First-principles data

PrSi2 [I41/amd] by r2SCAN meta-GGA (remark: 4f levels left out) => theoretical energy gap 0.00 eV; vs measured: band gap 0 eV (tetragonal, metallic, no gap)
Li₅AuO₄ [C2/m, no. 12] by r2SCAN meta-GGA => theoretical energy gap 2.44 eV
Cs₂Ni₃Se₄ [Fmmm, no. 69] by DD-r²SCANH with spin-orbit coupling => theoretical energy gap 2.00 eV
ordered Na₀.₅Li₀.₅CuO₂ [Cm, no. 8] by HSE06 hybrid DFT => theoretical energy gap 2.05 eV
ordered AlOBr₀.₅Cl₀.₅ [Pm, no. 6] by HSE06 hybrid DFT => theoretical energy gap 4.76 eV
NpPd₂Si₂ [I4/mmm, no. 139] by DFT (PBE) => theoretical energy gap 0.00 eV
InTaS₃I [Pca2₁, no. 29] by r²SCAN+rVV10 => theoretical energy gap 0.00 eV
NaBiFe₂O₅ [P4/mmm, no. 123] by r²SCAN+rVV10 => theoretical energy gap 1.69 eV
HfGeF₆ [Fm3̄m, no. 225] by r²SCAN0 => theoretical energy gap 7.28 eV
LiCaAs [Pnma, no. 62] by HSE06 hybrid DFT => theoretical energy gap 1.69 eV
Cu2ZrIn [Fm-3m] by DFT (PBE) => theoretical energy gap 0.00 eV
(HNO₃)₂(Cl₂) [P2₁/c, no. 14] by r²SCAN+D4 => theoretical energy gap 2.31 eV
CaMnCo₃B₄ [P1̄, no. 2] by r2SCAN meta-GGA => theoretical energy gap 0.00 eV
KYBe₄N₄ [P4/mcc, no. 124] by r²SCAN+rVV10 => theoretical energy gap 2.57 eV
CaEu2H6 [P-62m] by HSE06 hybrid DFT => theoretical energy gap 1.92 eV
SbSeI [Pnma] by an optimally tuned hybrid with spin-orbit coupling => theoretical energy gap 2.06 eV; vs measured: band gap 1.7 eV (powder, diffuse reflectance)
MgGe(BO₃)₂ [P2/c, no. 13] by HSE06 hybrid DFT => theoretical energy gap 5.50 eV
Ra2AcSbO6 [R-3] by r²SCANh => theoretical energy gap 5.12 eV
SrCaP2Se6 [R3] by HSEsol => theoretical energy gap 3.39 eV
Si₂O₃ClF [P3, no. 143] by HSE06 hybrid DFT => theoretical energy gap 7.40 eV
LaZnPO [P4/nmm] by DFT (PBE) => theoretical energy gap 0.63 eV; vs measured: band gap 1.5 eV (approximate)
Zr₃Al₃C₅ [R3m, no. 160] by r2SCAN meta-GGA => theoretical energy gap 0.00 eV; vs measured: Zr3Al3C5 (P63/mmc): band gap 0 eV (metallic, no gap)
YFe₂Ge₃ [Cmmm, no. 65] by r2SCAN meta-GGA => theoretical energy gap 0.00 eV
NaHg₂TaBr₆ [Fm3̄m, no. 225] by HSE06 hybrid DFT => theoretical energy gap 1.29 eV
Hf2Te [P63/mmc] by r2SCAN meta-GGA => theoretical energy gap 0.00 eV
YCu₅S₄ [P2/m, no. 10] by DFT (PBE) => theoretical energy gap 1.12 eV
AgBiSBr₂ [Cmcm, no. 63] by r2SCAN meta-GGA => theoretical energy gap 0.75 eV
Li₂BaSnS₄ [I4̄2m, no. 121] by HSE06 hybrid DFT => theoretical energy gap 3.58 eV; vs measured: band gap 3.07 eV (tetragonal)
Rb₂Sr(O₂)₂Ne [I4̄2d, no. 122] by DD-r²SCANH with spin-orbit coupling => theoretical energy gap 6.99 eV
CsMn2Au4Zn2 [C2/m] by r2SCAN meta-GGA => theoretical energy gap 0.00 eV
K3CrAs2 [Ibam] by r2SCAN meta-GGA => theoretical energy gap 0.00 eV
LiOH·H₂O [C2/m, no. 12] by r²SCAN+rVV10 => theoretical energy gap 5.47 eV